GGA-PBEsol predicts that the (11-20) surface plane of TiP [#194] (thickness t = 8.6 Å) has an E_vac − E_F of 4.3 eV.
GGA-PBEsol gives the (110) surface plane of WPt [#123] (thickness t = 11.6 Å) an E_vac − E_F of 4.8 eV.
GGA-PBE gives a two-dimensional structure of 6R-TaSe2 [#160] (1L) an E_vac − E_F of 4.6 eV. Experiment gives TaSe2 (P63/mmc) a work function of 5.5 eV (film, 4 layers, in-situ ultraviolet photoemission).
GGA-PBE predicts that the (100) surface plane of rutile VO2 [#136] (thickness t = 4.5 Å) has an E_vac − E_F of 5.4 eV. In the lab, VO2 (P21/c) shows a work function of 4.81 eV.
GGA-PBE predicts that the (0001) surface plane of ScZn3 [#194] (thickness t = 4.3 Å) has an E_vac − E_F of 4.2 eV.
GGA-PBEsol predicts that the (010) surface plane of TaNb2C3 [#71] (thickness t = 8.9 Å) has an E_vac − E_F of 3.6 eV.
DFT-LDA predicts that a two-dimensional structure of Y2C2IBr [#8] (thickness of 2 layers) (remark: doubtful) has an E_vac − E_F of 4.6 eV.
GGA-PBEsol predicts that a neutral sulfur vacancy (next to 2 V and 1 W) in a sheet of WVS4 (36-atom supercell) has an E_vac − E_F of 5.6 eV.
DFT-LDA predicts that the (11-20) surface plane of WC-type NbN (thickness t = 10.2 Å) has an E_vac − E_F of 4.3 eV. Experimentally, NbN (phase not stated) has a work function of 3.92 eV.
PBE+SOC predicts that the (111) surface plane of Au [#229] (thickness t = 8.4 Å) has an E_vac − E_F of 4.8 eV. Experiment gives Au (Fm-3m) a work function of 5.31 eV ((111) face).
GGA-PBEsol gives the (111) surface of fluorite-type CoSi2 [Fm-3m] (12.3 Å film) an E_vac − E_F of 5.1 eV. In experiments on CoSi2 (Fm-3m), the work function is 4.62 eV (polycrystal).
r²SCAN predicts that a sheet of SnTe5 has an E_vac − E_F of 5.0 eV.
GGA-PBEsol gives the (001) surface plane of PtPb4 [#68] (thickness t = 10.0 Å) an E_vac − E_F of 4.0 eV.
DFT-LDA predicts that the (111) surface plane of Al3Zn [#221] (thickness t = 13.9 Å) has an E_vac − E_F of 4.3 eV.
RPBE gives the (010) surface plane of WSiGe [#65] (thickness t = 8.0 Å) an E_vac − E_F of 4.3 eV.
GGA-PBE predicts that the (110) surface plane of MgHg2 [#139] (thickness t = 8.3 Å) has an E_vac − E_F of 4.0 eV.